Ba2B4Se13 (P21/c): theory against experiment

Volume: expt.: 24.36 Å³/atom (diffraction) | calculated: DFT (r2SCAN) 25.47 Å³/atom; hybrid DFT (HSE06) 25.74 Å³/atom